Calculated properties

[HSE12s] trigonal Al3 Cu1 (P-3m1), In_Al center (site 5 of 7), 2.08% In doping: density of states within about 0.4 eV of the Fermi energy = 0.317 states/eV per atom
[r²SCAN-L] monoclinic ordered Mg0.25Zn0.75Se0.5Te0.25S0.25 (Cm): effective mass of electrons = 0.17 m_e
[hybrid DFT (HSE06)] triclinic Au8 In3 La3 (P-1): density of states within about 0.4 eV of the Fermi energy = 0.424 states/eV per atom
[r²SCAN+SOC] tetragonal Ge2 W1 (I4/mmm), Au_W center, sublattice concentration 1/9: substitution energy = 2.35 eV
[WC] Si3CO8 (C2) (remark: doubtful): hole eff. mass (directional harmonic avg.) = 4.956 m_e
[DFT-PBEsol] tetragonal Mg1 Pt2 Zr2 (P4/mbm), neutral V_Mg center, 30-atom supercell, elemental reference states: E_f = 2.35 eV
[r²SCAN+D3(BJ)-ATM] orthorhombic O4 Pt1 Sn1 (Cmmm): formation energy = -1.25 eV atom⁻¹
[DFT-PBEsol] tetragonal Ba2 O6 Re1 Sr1 (I4/m): total magnetic moment per atom = 0.04 μ_B/atom
[hybrid DFT (HSE06)] ZrS2 (Fd-3m), (001) surface, 5.1 Å film: surface energy σ = 0.49 J/m2
[hybrid DFT (HSE06)] Mn1 Mo1 O6 Te1, neutral V_Mn center in a sheet, 36-site supercell: thickness between the outermost atoms = 7.702 Å, average outward breathing displacement of the defect's nearest neighbours = 0.129 Å, largest atomic shift in the host crystal = 0.506 Å
[WC] triclinic Ga5 In2 Sb7 (P1), Sn_Sb center (site 5 of 7), sublattice concentration 1/14: theoretical energy of the lowest unoccupied state relative to the highest occupied state = 0.000 eV
[hybrid DFT (HSE06)] tetragonal B1 C2 La1 Y1 (100) surface (I4mm), 5.6 Å thick: theoretical band-gap energy = 0.00 eV
[DFT (r2SCAN)] Al2 Ru3 Ti1, (010)-oriented slab, ≈13-Å-thick layer, film plane {110} in the underlying cubic frame, outermost Al exchanged for Ga: work function φ = 4.68 eV
[DFT (r2SCAN)] Pt3Cu2Al10 (I4/mmm): cell parameter a = 4.121 Å, c-axis length = 29.35 Å
[DFT-PBEsol] orthorhombic In1 K1 S2 (Pna21): volume per atom = 27.7 Å^3/atom; vs experiment: In1 K1 S2 (C2/c): volume 27.91 Å³/atom (diffraction)
[r²SCAN+D3(BJ)] monoclinic Ag1 Au3 Cu2 Sn2 (Pm), neutral V_Ag center, 32-atom supercell, elemental reference states (remark: doubtful: it includes the strain energy of another functional's geometry): E_f = 0.45 eV